First-principles data

[PBEsol+DMFT at 600 K with a fixed double counting, paramagnetic] VCrC [P21212]: calculated paramagnetic-phase band gap from dynamical mean-field theory = 0.0 eV, DMFT mass renormalization = 1.28, DMFT Sommerfeld coefficient per mole of formula units = 5.6 mJ/(mol K²), max. local √⟨m_z²⟩ (DMFT) = 1.95 μ_B, largest long-lived local moment along one axis in paramagnetic DMFT = 0.20 μ_B
[PBEsol+DMFT at 600 K with a fixed double counting, paramagnetic] spinel Cr₂HgS₄: calculated paramagnetic-phase band gap from dynamical mean-field theory = 1.2 eV, max. local √⟨m_z²⟩ (DMFT) = 3.35 μ_B, local magnetic moment at long times in dynamical mean-field theory = 3.14 μ_B; vs experimental value: optical gap = 1.4 eV (optical absorption edge)